Task: estimate the PET-OMat-S (machine-learned potential) result for Co3 Mn2 Ni2 Pt1 in Cmmm.
Answer: Hill shear modulus 75.12 GPa, modulus of elasticity (Hill average) 194.3 GPa, ω_max(Γ) of the simulation cell 267.0 cm⁻¹, Poisson's ratio from the Hill-averaged bulk and shear moduli 0.293, longitudinal wave velocity of the polycrystalline aggregate 4.954 km/s and isotropic aggregate VS 2.680 km/s

Task: estimate the DFT (PBEsol) result for In3 Mg3 Ni1 Rh2 in P-62m.
Answer: Hill shear modulus 38.01 GPa, modulus of elasticity (Hill average) 101.0 GPa, second-order elastic constant C11 167.4 GPa, second-order elastic constant C12 88.06 GPa, second-order elastic constant C13 74.60 GPa and second-order elastic constant C33 108.5 GPa

Task: estimate the DFT (PBEsol) result for Co1 Ge1 Ir1 Ti1 in I-4m2.
Answer: Hill shear modulus 72.95 GPa, modulus of elasticity (Hill average) 198.3 GPa, second-order elastic constant C11 286.4 GPa, second-order elastic constant C12 234.7 GPa, second-order elastic constant C13 178.1 GPa and second-order elastic constant C33 362.1 GPa

Task: estimate the r2SCAN meta-GGA result for matlockite-type BaHCl.
Answer: Hill shear modulus 19.21 GPa, modulus of elasticity (Hill average) 48.89 GPa, second-order elastic constant C11 66.19 GPa, second-order elastic constant C12 20.91 GPa, second-order elastic constant C13 25.92 GPa and second-order elastic constant C33 47.50 GPa

Task: estimate the MACE-MPA-0+D3(BJ) (machine-learned potential) result for O4 Sr1 Y2 in Cmcm.
Answer: Hill shear modulus 60.97 GPa, modulus of elasticity (Hill average) 157.2 GPa and Poisson's ratio from the Hill-averaged bulk and shear moduli 0.289
Experimentally, O4 Sr1 Y2 (CaFe2O4 type, orthorhombic, Pnma) has a Young's modulus of 162 GPa (ceramic, 298 K, about 99% dense, ultrasonic pulse-echo). Experimentally, O4 Sr1 Y2 (Pnma) has a shear modulus of 64 GPa (polycrystal, 99% dense, ultrasonic pulse-echo).

Q: What does PET-MAD-S 1.6 (machine-learned potential) give for Pb7 Pd7 Sn1 in Pm?
A: The Hill shear modulus is 22.53 GPa, the modulus of elasticity (Hill average) is 61.61 GPa, the ω_max(Γ) of the simulation cell is 167.9 cm⁻¹, the mixing energy relative to Pd7Sn8 and Pd7Pb8 in the P2/m structure is 6.239 meV per atom, the Poisson's ratio from the Hill-averaged bulk and shear moduli is 0.367 and the longitudinal wave velocity of the polycrystalline aggregate is 3.037 km/s.

Q: What does PET-OMat-S (machine-learned potential) give for Al2 K2 S3 Se1 in P1?
A: The Hill shear modulus is 8.26 GPa, the modulus of elasticity (Hill average) is 20.92 GPa, the ω_max(Γ) of the simulation cell is 493.5 cm⁻¹, the mixing energy relative to KAlS2 and KAlSe2 in the C2/c structure is 1.460 meV per atom, the Poisson's ratio from the Hill-averaged bulk and shear moduli is 0.267 and the longitudinal wave velocity of the polycrystalline aggregate is 3.428 km/s.

Task: estimate the HSE06 hybrid DFT result for Cd3 Hg2 S2 Se4 Zn1 in P1.
Answer: Hill shear modulus 18.79 GPa, modulus of elasticity (Hill average) 50.59 GPa, mixing energy relative to HgZn2SSe2 and HgCd2SSe2 in the Cm structure 2.503 meV per atom, Poisson's ratio from the Hill-averaged bulk and shear moduli 0.346, longitudinal wave velocity of the polycrystalline aggregate 3.622 km/s and isotropic aggregate VS 1.756 km/s

Task: estimate the MACE-MPA-0+D3(BJ) (machine-learned potential) result for trirutile ZnTa2O6.
Answer: Hill shear modulus 84.27 GPa, modulus of elasticity (Hill average) 220.3 GPa, second-order elastic constant C11 238.3 GPa, second-order elastic constant C12 156.2 GPa, second-order elastic constant C13 141.7 GPa and second-order elastic constant C33 388.6 GPa

Q: What does SevenNet-0 (machine-learned potential) give for Mo1 Ni2 Pt1 in I-4m2 (remark: doubtful: it relaxed to a cell whose proportions differ from the given one's by over 8%)?
A: The Hill shear modulus is 40.92 GPa, the modulus of elasticity (Hill average) is 115.3 GPa, the second-order elastic constant C11 is 235.8 GPa, the second-order elastic constant C12 is 191.2 GPa, the second-order elastic constant C13 is 200.7 GPa and the second-order elastic constant C33 is 258.2 GPa.

Task: estimate the PET-OMat-S+D3(BJ) (machine-learned potential) result for Au1 Ga1 S2 in Ibam.
Answer: Hill shear modulus 16.67 GPa, modulus of elasticity (Hill average) 42.28 GPa, ω_max(Γ) of the simulation cell 380.4 cm⁻¹ and Poisson's ratio from the Hill-averaged bulk and shear moduli 0.268

Q: What does DFT (PBEsol) give for Mo4 Pd4 V7 W1 in I4mm?
A: The Hill shear modulus is 81.01 GPa, the modulus of elasticity (Hill average) is 217.2 GPa, the mixing energy relative to V2MoPd and W2MoPd in the P4/nmm structure is -27.98 meV per atom, the Poisson's ratio from the Hill-averaged bulk and shear moduli is 0.341, the longitudinal wave velocity of the polycrystalline aggregate is 5.814 km/s and the isotropic aggregate VS is 2.859 km/s.

Task: estimate the DFT (PBEsol) result for Al1 Ga1 K4 Li2 P4 in I222.
Answer: Hill shear modulus 20.32 GPa, modulus of elasticity (Hill average) 49.72 GPa, ω_max(Γ) of the simulation cell 395.1 cm⁻¹, mixing energy relative to K2LiAlP2 and K2LiGaP2 in the Ibam structure 0.788 meV per atom, Poisson's ratio from the Hill-averaged bulk and shear moduli 0.224 and longitudinal wave velocity of the polycrystalline aggregate 4.883 km/s

Q: What does rVV10 give for Ge1 In1 S3 in C2/m?
A: The Hill shear modulus is 14.87 GPa, the modulus of elasticity (Hill average) is 39.00 GPa and the Poisson's ratio from the Hill-averaged bulk and shear moduli is 0.312.

Q: What does r2SCAN meta-GGA give for Li1 Mg1 Na1 Se4 Zr1 in P2/m?
A: The Hill shear modulus is 28.39 GPa, the modulus of elasticity (Hill average) is 70.59 GPa, the Poisson's ratio from the Hill-averaged bulk and shear moduli is 0.243, the longitudinal wave velocity of the polycrystalline aggregate is 4.379 km/s, the isotropic aggregate VS is 2.551 km/s and the ΘD (elastic) is 300.9 K.

Task: estimate the DFT (PBEsol) result for Be1 Hg5 Te6 in Cm.
Answer: Hill shear modulus 16.01 GPa, modulus of elasticity (Hill average) 42.82 GPa, Poisson's ratio from the Hill-averaged bulk and shear moduli 0.338, longitudinal wave velocity of the polycrystalline aggregate 2.914 km/s, isotropic aggregate VS 1.443 km/s and ΘD (elastic) 151.9 K

Task: estimate the DFT (PBEsol) result for NaHSe in Ama2.
Answer: Hill shear modulus 4.29 GPa, modulus of elasticity (Hill average) 11.35 GPa, Poisson's ratio from the Hill-averaged bulk and shear moduli 0.323, longitudinal wave velocity of the polycrystalline aggregate 2.475 km/s, isotropic aggregate VS 1.265 km/s and ΘD (elastic) 152.3 K

Q: What does rev-vdW-DF2 give for ZrH2S2 in C2/m?
A: The Hill shear modulus is 11.71 GPa, the modulus of elasticity (Hill average) is 28.52 GPa and the Poisson's ratio from the Hill-averaged bulk and shear moduli is 0.218.

Q: What does EAM (force field) give for Fe1 Ni4 Pt3 in Immm?
A: The Hill shear modulus is 55.73 GPa, the modulus of elasticity (Hill average) is 153.1 GPa, the Poisson's ratio from the Hill-averaged bulk and shear moduli is 0.374, the longitudinal wave velocity of the polycrystalline aggregate is 4.286 km/s, the isotropic aggregate VS is 1.925 km/s and the ΘD (elastic) is 281.7 K.

Q: What does DFT (PBEsol) give for CaAgF3 in R3c?
A: The Hill shear modulus is 16.47 GPa, the modulus of elasticity (Hill average) is 45.35 GPa, the second-order elastic constant C11 is 102.4 GPa, the second-order elastic constant C12 is 69.20 GPa and the second-order elastic constant C13 is 51.45 GPa.

Q: What does rVV10 give for FeTaNbS6 in P1?
A: The Hill shear modulus is 25.67 GPa, the modulus of elasticity (Hill average) is 66.07 GPa, the ω_max(Γ) of the simulation cell is 388.6 cm⁻¹, the mixing energy relative to FeTa2S6 and FeNb2S6 in the Cm structure is -0.352 meV per atom and the Poisson's ratio from the Hill-averaged bulk and shear moduli is 0.287.

Q: What does MACE-MPA-0 (machine-learned potential) give for Al2 Ga3 In2 N7 in Cm?
A: The Hill shear modulus is 81.27 GPa, the modulus of elasticity (Hill average) is 206.9 GPa, the Poisson's ratio from the Hill-averaged bulk and shear moduli is 0.273 and the theoretical Vickers hardness (Hv, empirical model) is 12.27 GPa.

Q: What does HSE06 hybrid DFT give for Al3 In1 N4 in Pm-3m?
A: The Hill shear modulus is 178.4 GPa, the modulus of elasticity (Hill average) is 432.9 GPa, the mixing energy relative to InN and AlN in the Fm-3m structure is 275.5 meV per atom, the Poisson's ratio from the Hill-averaged bulk and shear moduli is 0.213, the longitudinal wave velocity of the polycrystalline aggregate is 9.444 km/s and the isotropic aggregate VS is 5.702 km/s.

Q: What does HSE06 hybrid DFT give for Ba1 Ra3 Te4 in Pm-3m?
A: The Hill shear modulus is 16.37 GPa, the modulus of elasticity (Hill average) is 41.29 GPa, the mixing energy relative to RaTe and BaTe in the Fm-3m structure is 4.714 meV per atom, the Poisson's ratio from the Hill-averaged bulk and shear moduli is 0.261, the longitudinal wave velocity of the polycrystalline aggregate is 2.926 km/s and the isotropic aggregate VS is 1.664 km/s.

Q: What does PET-OMat-S (machine-learned potential) give for MnNiSe3 in R-3?
A: The Hill shear modulus is 31.54 GPa, the modulus of elasticity (Hill average) is 82.53 GPa, the second-order elastic constant C11 is 118.5 GPa, the second-order elastic constant C12 is 46.90 GPa, the second-order elastic constant C13 is 55.42 GPa and the second-order elastic constant C33 is 95.01 GPa.

Task: estimate the MACE-MPA-0 (machine-learned potential) result for S2 Sn1 in Fd-3m.
Answer: Hill shear modulus 26.40 GPa, modulus of elasticity (Hill average) 65.38 GPa, second-order elastic constant C11 65.88 GPa, second-order elastic constant C12 29.48 GPa, second-order elastic constant C44 33.88 GPa and Poisson's ratio from the Hill-averaged bulk and shear moduli 0.238

Task: estimate the MACE-MPA-0 (machine-learned potential) result for Cs1 K1 Na2 Se2 in P2_1/m.
Answer: Hill shear modulus 10.59 GPa, modulus of elasticity (Hill average) 27.07 GPa, ω_max(Γ) of the simulation cell 197.3 cm⁻¹, Poisson's ratio from the Hill-averaged bulk and shear moduli 0.278, longitudinal wave velocity of the polycrystalline aggregate 3.271 km/s and isotropic aggregate VS 1.814 km/s

Q: What does DFT (PBEsol) give for tetragonal SrTiO3 in I4/mcm?
A: The Hill shear modulus is 78.56 GPa, the modulus of elasticity (Hill average) is 206.0 GPa, the second-order elastic constant C11 is 318.8 GPa, the second-order elastic constant C12 is 92.34 GPa, the second-order elastic constant C13 is 119.2 GPa and the second-order elastic constant C33 is 341.1 GPa.
Experiment gives SrTiO3 (Pm-3m) a Young's modulus of 267 GPa. Experiment gives SrTiO3 (perovskite, cubic, Pm-3m) a shear modulus of 116.78 GPa (298 K, Hill average of single-crystal constants, ultrasonic pulse).

Task: estimate the EAM (force field) result for Co4 Fe1 in P-3m1.
Answer: Hill shear modulus 56.28 GPa, modulus of elasticity (Hill average) 152.5 GPa, second-order elastic constant C11 240.2 GPa, second-order elastic constant C12 161.0 GPa, second-order elastic constant C13 108.4 GPa and second-order elastic constant C33 339.9 GPa

Task: estimate the DFT (PBEsol) result for Cr1 Mo2 W1 in P4/mmm.
Answer: Hill shear modulus 120.5 GPa, modulus of elasticity (Hill average) 317.1 GPa, second-order elastic constant C11 491.3 GPa, second-order elastic constant C12 176.4 GPa, second-order elastic constant C13 186.7 GPa and second-order elastic constant C33 493.6 GPa

Task: estimate the PET-OMat-S (machine-learned potential) result for P1 Pd1 Sr1 in P2_13.
Answer: Hill shear modulus 20.83 GPa, modulus of elasticity (Hill average) 57.09 GPa, second-order elastic constant C11 92.17 GPa, second-order elastic constant C12 64.02 GPa, second-order elastic constant C44 27.09 GPa and Poisson's ratio from the Hill-averaged bulk and shear moduli 0.370

Task: estimate the PET-MAD-S 1.6 (machine-learned potential) result for Al1 Ga3 In2 P4 Sb2 in Cm.
Answer: Hill shear modulus 34.47 GPa, modulus of elasticity (Hill average) 87.14 GPa, ω_max(Γ) of the simulation cell 420.8 cm⁻¹, mixing energy relative to In5AlP4Sb2 and Ga5AlP4Sb2 in the Cm structure 12.22 meV per atom, Poisson's ratio from the Hill-averaged bulk and shear moduli 0.264 and theoretical Vickers hardness (Hv, empirical model) 5.205 GPa